Computed values

Measurements on SiO2 (quartz, P3121) at ambient pressure find a band gap of 9.3 eV (single crystal, 298 K, indirect). At the DFT (LDA) level, beta-cristobalite SiO2 (I-42d, #122) (at a pressure of 7.5 GPa) shows a calculated band gap of 6.10 eV.
According to DFT-PBE, BeGeP2 (R3m, #160) (constrained to the BeGeAs2 lattice) has a calculated band gap of 0.00 eV.
According to HSE06@PBE, ZrGe2SiO8 (C2, #5) (-1.5% equibiaxial strain in (001)) has a calculated band gap of 6.28 eV.
According to DFT-PBEsol, Co9Cu5 (P3m1, #156) (-2.4% equibiaxial strain in (0001)) has a calculated band gap of 0.00 eV.
When unstrained Sr2ZnTeO6 (C2/m) is measured, the band gap is 4.14 eV (powder, 298 K, diffuse reflectance). At the HSE06@PBE level, Sr2ZnTeO6 (C2/m, #12) (+1.5% equibiaxial strain in (001)) shows a calculated band gap of 3.04 eV.
According to rev-vdW-DF2, Sn3Pb3C4Ge2 (P3m1) has a calculated band gap of 0.00 eV.
According to HSEsol, LuScFe4O8 (C2/m, #12) (remark: not the ground state) has a calculated band gap of 0.00 eV.
According to HSE06@PBE, SnSiO4 (Cmmm, #65) (+1% equibiaxial strain in (001)) has a calculated band gap of 3.87 eV.